{"formula": "alpha-GeTe", "sg": "R3m", "xc": "PBEsol, Reuss's bound at 300 K", "bulk modulus in the Reuss approximation at 300 K calculated with the PBEsol functional [GPa]": 40.3, "experimental value": "bulk modulus = 38.7 GPa (rhombohedral, ceramic, 300 K, derived from ultrasonic sound velocities)"}
{"formula": "NiCu2Zn", "sg": "P4/mmm", "xc": "PBEsol, Reuss's bound at 300 K", "bulk modulus in the Reuss approximation at 300 K calculated with the PBEsol functional [GPa]": 160.6}
{"formula": "Sc₂Al", "sg": "P6₃/mmc", "xc": "PBEsol, Reuss's bound at 300 K", "bulk modulus in the Reuss approximation at 300 K calculated with the PBEsol functional [GPa]": 71.0}
{"formula": "Ni₃In", "sg": "P6₃/mmc", "xc": "PBEsol, Reuss's bound at 300 K", "bulk modulus in the Reuss approximation at 300 K calculated with the PBEsol functional [GPa]": 164.6}
{"formula": "Fe₇Co", "sg": "Im3̄m", "xc": "PBEsol, Reuss's bound at 300 K", "bulk modulus in the Reuss approximation at 300 K calculated with the PBEsol functional [GPa]": 205.0}
{"formula": "Ag₂SiS₃", "sg": "P2₁/c", "xc": "PBEsol, Reuss's bound at 300 K", "bulk modulus in the Reuss approximation at 300 K calculated with the PBEsol functional [GPa]": 41.0}
{"formula": "Tm₂CoIn₈", "sg": "P4/mmm", "xc": "PBEsol, Reuss's bound at 300 K", "bulk modulus in the Reuss approximation at 300 K calculated with the PBEsol functional [GPa]": 68.0}
{"formula": "Ba₂NiUO₆", "sg": "Fm3̄m", "xc": "PBEsol, Reuss's bound at 300 K", "bulk modulus in the Reuss approximation at 300 K calculated with the PBEsol functional [GPa]": 121.7}
{"formula": "Lu₂CoGe₂", "sg": "C2/m", "xc": "PBEsol, Reuss's bound at 300 K", "bulk modulus in the Reuss approximation at 300 K calculated with the PBEsol functional [GPa]": 105.7}